When URuSb [P-62m] is calculated with r²SCAN, the absorption length at 30.4 nm (TDDFT) is 18.1 nm, the absorption length at 58.4 nm (TDDFT) is 12.1 nm, the 30.4 nm reflectivity calculated with time-dependent DFT is 0.87 % and the 58.4 nm reflectivity calculated with time-dependent DFT is 5.3 %.

We ran r2SCAN, from the Fermi surface on Ti4Re3Al [Pmmm] and found that its mean plasma frequency is 3.98 eV.

When Cs2TiO3 (cesium metatitanate) [Cmcm] is calculated with HSE06, of the electrons alone, at long wavelengths, the n_max − n_min is 0.101 and the index of refraction (n) is 1.828.

When Y4ThN5 [C2/m] is calculated with r²SCAN, the theoretical band gap is 0.00 eV.

We ran r2SCAN+rVV10 on YSc3S6 [R-3] and found that its compression modulus is 78 GPa.

When MgZn2(AsO4)2 [P21/c] is calculated with r²SCAN, the theoretical band gap is 3.58 eV.

When the (100) face of CeU3O8 [Cmmm] is calculated with r²SCAN, the workfunction is 3.09 eV.

When TaO(PO4) (tantalum oxide phosphate) [Pnma] is calculated with HSE, the net magnetic moment μ is 0.00 Bohr magnetons per atom.

We ran r2SCAN+rVV10, from the Fermi surface on MgTc [P4/nmm] and found that its mean plasma frequency is 4.30 eV.

We ran r2SCAN+rVV10 on the (311) face of SbNS2F6 [C2/m] and found that its surface formation energy is 0.22 J/m^2.

When the (001) surface of Ag2CrCl6 [P-1] is calculated with r2SCAN+rVV10, the surface formation energy is 0.11 J/m^2.

We ran r²SCAN on the (100) face of LiAl (lithium aluminide) [Pm-3m] and found that its workfunction is 2.96 eV.

We ran r2SCAN, harmonic on Zr4FeN2 [Cmcm] and found that its max. phonon freq. (r2SCAN) is 490 cm^-1, its lowest wavenumber of the cell-doubling phonons calculated with r2SCAN (negative if imaginary) is 50 cm^-1, its upper-to-lower edge frequency ratio of the lowest phonon band gap (r2SCAN, 1 if no gap) is 1.56 and its CV per unit volume at 298 K (r²SCAN, harmonic) is 2.36 MJ/(m³·K).

When Nb3P [P42/n] is calculated with r²SCAN, the net magnetic moment μ is 0.00 Bohr magnetons per atom.

When the (001) surface of In2Sn [C2/m] is calculated with r2SCAN+rVV10, the workfunction is 4.20 eV.

We ran r²SCAN on Ca3MgSe4 [Cmmm] (temperature: 300) and found that its κL along the highest-κ direction at 300 K (r2SCAN, BTE) is 5.63 W m-1 K-1, its Tr(κL)/3 of the isotopically pure material at 300 K (BTE, r2SCAN functional) is 5.48 W m-1 K-1, its r2SCAN BTE 4ph share of heat-carrying phonon scattering at T = 300 K is 17.0 %, its mean free path above which phonons carry half of the heat at 300 K (Boltzmann transport, r²SCAN) is 30.5 nm, its lattice thermal conductivity κa at 300 K from r2SCAN BTE calculations is 4.89 W m-1 K-1 and its phonon thermal conductivity along b at 300 K from r²SCAN Boltzmann transport calculations is 5.54 W m-1 K-1.

We ran r²SCAN on Sc6Se2S [P21/c] and found that its ΔHf is -1.24 eV atom⁻¹.

We ran HSE on MgZn4Te5 [I-4] (temperature: 300) and found that its lattice thermal conductivity along the most conductive direction at 300 K from the Boltzmann transport equation with HSE06 is 14.08 W m-1 K-1, its mean phonon thermal conductivity κph at 300 K for isotopically pure material (Boltzmann transport, HSE06) is 14.39 W m-1 K-1, its 4ph share of the total scattering rate of heat-carrying phonons at 300 K (HSE06 phonon BTE) is 20.0 %, its MFP below which phonons contribute 50% of κ_lat at 300 K (HSE06, BTE) is 534.4 nm, its a-axis lattice thermal conductivity at 300 K (BTE, HSE06) is 13.97 W m-1 K-1 and its BTE-calculated LTC along the b axis at 300 K using HSE06 is 13.97 W m-1 K-1.

When Nb2Se3 [P21/m] is calculated with r²SCAN, the ΔHf is -1.00 eV atom⁻¹.

When pyrite-type magnesium dioxide is calculated with r²SCAN, the lattice thermal conductivity κa at 300 K from r2SCAN BTE calculations is 39.42 W m-1 K-1, the phonon thermal conductivity along b at 300 K from r²SCAN Boltzmann transport calculations is 39.42 W m-1 K-1, the lattice contribution to the c-axis thermal conductivity at 300 K from Boltzmann transport theory at the r2SCAN level is 39.42 W m-1 K-1, the mean free path above which phonons carry half of the heat at 300 K (Boltzmann transport, r²SCAN) is 34.8 nm, the Tr(κL)/3 of the isotopically pure material at 300 K (BTE, r2SCAN functional) is 41.96 W m-1 K-1 and the r2SCAN BTE 4ph share of heat-carrying phonon scattering at T = 300 K is 7.0 %.

When Y6N5F [C2/m] is calculated with r²SCAN, the net magnetic moment μ is 0.00 Bohr magnetons per atom.

We ran a learned potential on YBi(PO4)2 [I-4m2] (pair: Bi Y) and found that its ΔE of the lowest-energy other atomic arrangement vs. the reference crystal by machine-learning force field (minimal cells, or any cell if clearly more stable than the reference, MLFF-relaxed and not DFT-relaxed) is -5 meV per atom.

When NaV2O4 [C2/c] is calculated with r2SCAN+U (remark: without LO-TO splitting), the top zone-centre optical mode is 634 cm^-1.

We ran r2SCAN with the coupling to phonons on Ca3RhGa3 [C2/m] and found that its linear specific heat coefficient γel (r2SCAN, incl. any SOC correction) is 14.59 mJ/(mol K²).

When Ru7B3 [P63mc] is calculated with phonons alone in r2SCAN, at 300 K, the electronic mean free path ℓ at T = 300 K from r²SCAN, with any spin–orbit coupling correction included is 1.4 nm and the phonon-limited electrical resistivity at 300 K is 135.09 μΩ·cm.

We ran DD-r2SCANH with spin-orbit coupling on Ba3Zr2O7 [I4/mmm] and found that its theoretical band gap is 5.68 eV.

When Zn3Zr2O7 [Cmc21] is calculated with r2SCAN+rVV10, the V/N is 11.4 Å^3/atom.

We ran r²SCAN on the (102) face of Ga2BiP [I-42d] and found that its surface formation energy is 0.57 J/m^2.

When SrCuBi [P63/mmc] is calculated with r2SCAN+rVV10, the G is 34 GPa and the tensile modulus is 82 GPa.

We ran G0W0@r2SCAN on Y2IrGa3 [P63/mmc] (start: r²SCAN) and found that its G0W0 electron lifetime at 2 eV is 11.4 fs, its electron inelastic mean free path λ at 2 eV in the G0W0 approximation is 2.8 nm, its G0W0 hole lifetime at 2 eV is 5.3 fs, its hole IMFP at 2 eV (G0W0) is 0.9 nm and its electron inelastic mean free path λ at 5 eV in the G0W0 approximation is 0.6 nm.

When NiTaO4 [I41md] (gap: own, wavelength: 193, period: 100, width: 30, height: 150) is calculated with Meep, on r2SCAN, the wire-grid polarizer extinction ratio at 193 nm is 15.6 dB and the wire-grid transmittance T at λ = 193 nm is 26 %.

We ran HSE on byströmite (magnesium antimonate) and found that its theoretical min. direct gap is 3.30 eV, its mass per unit volume is 6.02 g cm⁻³ and its energy above the convex hull of competing phases is -141 meV per atom. In experiments on it, the band gap is 4.05 eV (powder, UV-vis diffuse reflectance) and the density is 5.7 g/cm³ (bystromite, natural mineral).